DFT results

compound; space group; system; theory; atomic volume [Å^3/atom]; expt.
rock-salt TiN; Fm-3m; -3% biaxial strain in the (001) plane; GFN1-xTB (tight binding); 8.9; unstrained TiN (Fm-3m): volume 9.49 Å³/atom (diffraction)
YLuAl2O6; P-3m1; +3.6% uniaxial strain along [0001]; DFT (PBEsol); 11.6; -
ZrW2; Fd-3m; +1.5% biaxial strain in the (001) plane; DFT (PBE); 18.9; unstrained ZrW2 (Fd-3m): volume 18.36 Å³/atom (diffraction)
ilmenite-type zinc tin trioxide; R-3, No. 148; +0.5% biaxial strain in the (0001) plane; DFT (PBE); 12.1; -